DFT-r2SCAN run on K2CdSn (Cmcm) finished: unit-cell parameter a = 10.90 Å, b-axis lattice constant = 8.632 Å, c = 6.445 Å
DFT-PBEsol run on ZrS2Br2, neutral Zr-site vacancy in a sheet, supercell size: 30 atoms finished: calculated maximum bandgap in the neighbourhood of the Fermi energy = 1.517 eV, calculated HOMO-LUMO gap = 0.265 eV
DFT-HSE06 run on RbIF, (101)-oriented film, ca. 8 Å thick, in the ordered crystal's own setting, outermost Rb sites occupied by Na finished: calculated electronic band gap = 2.51 eV
BEEF-vdW run on ordered In0.4Ga0.6N (I-4m2), neutral Cu interstitial, supercell size: 50 atoms finished: calculated maximum bandgap in the neighbourhood of the Fermi energy = 0.264 eV, calculated HOMO-LUMO gap = 0.000 eV; vs measured: In0.4Ga0.6N (alloy, P63mc): band gap = 2.05 eV (film, optical transmission)
EV93 run on Nb2V3Al (P63/mmc), Mn substituting for Nb, 1 out of 12 finished: average DOS within approximately ±0.4 eV of the Fermi level = 1.092 states/eV per atom, spin polarisation of the electronic states near the Fermi level = -1.13 %, total magnetic moment per cell = 1.277 Bohr magnetons, highest spin moment of any atom = 2.966 Bohr magnetons
SCAN+rVV10 run on CoZnSnO4 (Imma), neutral Zn-site vacancy, relative to the pure elements, supercell of 28 atoms (remark: doubtful: it includes the strain energy of another functional's geometry) finished: formation energy = 4.37 eV
WC run on RbMgSb (100) (P4/nmm), d_slab = 12.1 Å finished: conduction band minimum below the vacuum level = 2.68 eV
PET-MAD-S 1.6 (machine-learned potential) run on PtIn2 (Fm-3m), Cd substituting for In, 1 out of 16 finished: substitutional energy = 0.40 eV
DFT (LDA) run on Ti3W3Al2C4 (P3m1), Mo substituting for Ti (site 3 of 3), 16.7% Mo substitution finished: average DOS within approximately ±0.4 eV of the Fermi level = 0.491 states/eV per atom
HSEsol run on Ag2GeSTe2 (Cmc21) finished: calculated min. direct gap = 0.886 eV
DFT-r2SCAN run on YRh3Cu2 (P6/mmm), neutral O interstitial, 36-atom cell finished: average DOS within approximately ±0.4 eV of the Fermi level = 0.874 states/eV per atom
DFT-PBEsol run on aluminium (110) (I4/mmm), d_slab = 4.0 Å finished: slab thickness between the outermost nuclei = 2.021 Å
SG4 run on LaIr2Ga2 (I4/mmm), Ge substituting for Ga, 1 out of 10 finished: average DOS within approximately ±0.4 eV of the Fermi level = 0.452 states/eV per atom
DFT-HSE06 run on BaAgO2 (P4/mmm), Au substituting for Ag (site 1 of 2), 25% Au finished: calculated maximum bandgap in the neighbourhood of the Fermi energy = 0.576 eV, calculated HOMO-LUMO gap = 0.576 eV
PET-OMat-S (machine-learned potential) run on CdSnZn2Te4 (100) (I-4), d_slab = 13.0 Å (remark: doubtful: the cells may differ in a second way, such as a distortion that only some of them made, so their differences needn't come from the stated change) finished: surface formation energy = 0.34 J m⁻²
GAM run on Be2SnSiAs4 (I-4), Bi substituting for As, 5% Bi substitution finished: calculated maximum bandgap in the neighbourhood of the Fermi energy = 0.752 eV, calculated HOMO-LUMO gap = 0.752 eV